DFT results

r²SCAN shifted to the HSE06 gap run on silicon oxide phosphate (R-3, rhombohedral) finished: long-wavelength refractive index = 1.55, optical dielectric constant = 2.41, index of refraction n for 589 nm light = 1.56, static electronic birefringence = 0.001, birefringence at 589 nm = 0.001, Abbe number Vd = 95
r²SCAN shifted to the HSE06 gap run on Sr2Cu2ZnO2S2 (I4/mmm, tetragonal) finished: long-wavelength refractive index = 2.35, optical dielectric constant = 5.54, index of refraction n for 589 nm light = 2.48, static electronic birefringence = 0.012, birefringence at 589 nm = 0.019, direct optical absorption onset E_onset at 1 μm⁻¹ = 2.52 eV
r²SCAN+rVV10 shifted to the HSE06 gap run on Na2ZrBr6 (R-3) finished: long-wavelength refractive index = 1.91, optical dielectric constant = 3.66, index of refraction n for 589 nm light = 1.99, static electronic birefringence = 0.003, birefringence at 589 nm = 0.008, Abbe number Vd = 16
r²SCAN shifted to the HSE06 gap run on Mg9Si5 (R-3, rhombohedral) finished: long-wavelength refractive index = 4.95, optical dielectric constant = 24.5, index of refraction n for 589 nm light = 5.70, static electronic birefringence = 0.067, birefringence at 589 nm = 1.155, direct optical absorption onset E_onset at 1 μm⁻¹ = 0.85 eV
r²SCAN+rVV10 shifted to the HSE06 gap run on AgMgCl4 (P21/c, monoclinic) finished: long-wavelength refractive index = 2.23, optical dielectric constant = 4.97, index of refraction n for 589 nm light = 1.68, static electronic birefringence = 0.302, birefringence at 589 nm = 0.522, direct optical absorption onset E_onset at 1 μm⁻¹ = 1.53 eV
r²SCAN shifted to the HSE06 gap run on 87R-SiC (R3m) finished: long-wavelength refractive index = 2.50, optical dielectric constant = 6.24, index of refraction n for 589 nm light = 2.57, static electronic birefringence = 0.034, birefringence at 589 nm = 0.042, Abbe number Vd = 31 [experimental value: SiC (6-layer polytype, P63mc): size of the birefringence = 0.043 (at 589 nm, Thibault's sodium-light value); SiC (F-43m): electronic permittivity = 6.52; SiC (α, 6H, P63mc): refractive index = 2.67]
r²SCAN+rVV10 shifted to the HSE06 gap run on C4H16Cl2CuN4O8 (P-1, triclinic) finished: long-wavelength refractive index = 1.57, optical dielectric constant = 2.47, index of refraction n for 589 nm light = 1.58, static electronic birefringence = 0.030, birefringence at 589 nm = 0.033, Abbe number Vd = 79
r²SCAN+rVV10 shifted to the HSE06 gap run on C12H25Cl3CuN4 (R3, rhombohedral) finished: long-wavelength refractive index = 1.68, optical dielectric constant = 2.83, index of refraction n for 589 nm light = 1.71, static electronic birefringence = 0.054, birefringence at 589 nm = 0.077, Abbe number Vd = 26
r²SCAN shifted to the HSE06 gap run on FrClF4 (C2/c, monoclinic) finished: long-wavelength refractive index = 1.61, optical dielectric constant = 2.60, index of refraction n for 589 nm light = 1.63, static electronic birefringence = 0.208, birefringence at 589 nm = 0.224, Abbe number Vd = 37
r²SCAN+rVV10 shifted to the HSE06 gap run on InAlTe3 (P21/c) finished: long-wavelength refractive index = 2.92, optical dielectric constant = 8.51, index of refraction n for 589 nm light = 3.59, static electronic birefringence = 0.118, birefringence at 589 nm = 0.529, direct optical absorption onset E_onset at 1 μm⁻¹ = 1.80 eV
r²SCAN+U shifted to the HSE06 gap run on SrLaCrO4 (I4mm, tetragonal) finished: long-wavelength refractive index = 2.07, optical dielectric constant = 4.30, index of refraction n for 589 nm light = 2.12, static electronic birefringence = 0.043, birefringence at 589 nm = 0.045, Abbe number Vd = 33
r²SCAN shifted to the HSE06 gap run on Pb2(BO3)F (P63/m, hexagonal) finished: long-wavelength refractive index = 1.98, optical dielectric constant = 3.92, index of refraction n for 589 nm light = 2.04, static electronic birefringence = 0.094, birefringence at 589 nm = 0.112, Abbe number Vd = 24
r²SCAN+rVV10 shifted to the HSE06 gap run on Na3LaNp2Te6 (C2/m, monoclinic) finished: long-wavelength refractive index = 2.61, optical dielectric constant = 6.79, index of refraction n for 589 nm light = 3.13, static electronic birefringence = 0.286, birefringence at 589 nm = 0.783, direct optical absorption onset E_onset at 1 μm⁻¹ = 1.92 eV
r²SCAN+U shifted to the HSE06 gap run on BaTmCo4O7 (P1, triclinic) finished: long-wavelength refractive index = 2.07, optical dielectric constant = 4.30, index of refraction n for 589 nm light = 2.31, static electronic birefringence = 0.047, birefringence at 589 nm = 0.165, direct optical absorption onset E_onset at 1 μm⁻¹ = 2.01 eV
r²SCAN shifted to the HSE06 gap run on BaGd2Si3O10 (P21/m) finished: long-wavelength refractive index = 1.72, optical dielectric constant = 2.96, index of refraction n for 589 nm light = 1.74, static electronic birefringence = 0.023, birefringence at 589 nm = 0.024, Abbe number Vd = 65
r²SCAN+rVV10 shifted to the HSE06 gap run on RbAuH2F8 (C2/m) finished: long-wavelength refractive index = 1.59, optical dielectric constant = 2.52, index of refraction n for 589 nm light = 1.62, static electronic birefringence = 0.052, birefringence at 589 nm = 0.054, Abbe number Vd = 29